First-principles data

According to HSE06, orthorhombic IrCoNiAl3 (space group Amm2, No. 38) has a theoretical bandgap energy of 0.00 eV.
At the PBEsol level, TiNbMoCu (space group F-43m) shows an a of 6.238 Å, a density of 8.217 g/cm3, an average nearest-neighbour interatomic distance of 2.701 Å and a mean separation ⟨d⟩ between copper and its 8 closest neighbors of 2.701 Å.
According to PBEsol, neutral interstitial copper in tetragonal BeHgZn2Te4 (space group I-4, No. 82) (supercell of 32 atoms) has a theoretical largest energy gap near the Fermi level of 0.705 eV and a theoretical highest occupied to lowest unoccupied eigenvalue gap of 0.000 eV.
At the PBEsol level, bcc Fe (space group Im-3m, No. 229) shows an orbital part of the moment on the most strongly magnetic element of 0.044 μB.
At the r²SCAN level, monoclinic HgZn3SSe3(010) (space group Cm, No. 8) (film thickness 10.0 Å) shows a conduction band minimum below the vacuum level of 4.15 eV.
When undoped InGaZnO4 (R-3m) is measured, the band gap is 3.27 eV (powder, optical gap). According to r²SCAN+rVV10, gallium-site iron in rhombohedral InGaZnO4 (space group R3m, No. 160) (site fraction 1/7) has a theoretical largest energy gap near the Fermi level of 1.309 eV and a theoretical highest occupied to lowest unoccupied eigenvalue gap of 1.309 eV.
At the r²SCAN level, monoclinic Ti4Mo(010) (space group P2_1/m, No. 11) (film thickness 4.4 Å) shows an average nearest-neighbour interatomic distance of 2.489 Å, a z_max − z_min of the slab's atomic positions of 2.570 Å and a minimum atomic pair distance r_min of 2.457 Å.
At the r²SCAN level, Zr substituting for Ti (3-fold site) in Ti3C2Si (space group P63/mmc) (1 in 24) shows a N(E) within ~0.4 eV of EF of 0.301 states/eV per atom.
According to r²SCAN+SOC, a neutral Ca-on-Ag antisite (site 1 of 3) in CaAg6Al6 (space group C2/m) (26-atom cell) has a N(E) within ~0.4 eV of EF of 0.251 states/eV per atom.
According to HSE06, a neutral copper antisite on the gallium site (3-fold site) in trigonal La2Cu3Ga6 (space group P31m, No. 157) (supercell of 33 atoms) has a N(E) within ~0.4 eV of EF of 0.426 states/eV per atom.
According to PBEsol, FeCoRu2Ga4 (space group I4mm) has a N(E) within ~0.4 eV of EF of 0.796 states/eV per atom, a spin polarisation near the Fermi level of -25.43 %, a maximum local spin moment of 1.032 μB and a mixing enthalpy with respect to P4/mmm FeCo3Ga4 and P4/mmm FeRu3Ga4 of 3.531 meV/atom.
At the PBEsol level, monoclinic CoPdAu2Sn4(010) (space group C2/m, No. 12) (film thickness 8.3 Å) shows a N(E) within ~0.2 eV of EF of 0.670 states/eV per atom.
According to HSE12s, B19 TiAu(100) (space group Pmma, No. 51) (film thickness 13.8 Å) (remark: doubtful: the cells may be in different spin or electronic states, so their differences needn't come from the stated change) has an E_vac − EF of 4.00 eV.
According to HSE06, CuFeCoSn2 (space group Pmma) has a magnetic moment of 0.94 μB per atom.
According to WC, the (101) surface of AuCuIn4 (space group P4/mmm) (14.8 Å film) (remark: doubtful: it includes the strain energy of another functional's geometry) has a surface energy γ of 0.80 J m⁻².
At the HSE06 level, Cd substituting for Hf in rock-salt HfN (space group Fm-3m) (12.5% Cd) shows a N(E) within ~0.4 eV of EF of 0.236 states/eV per atom.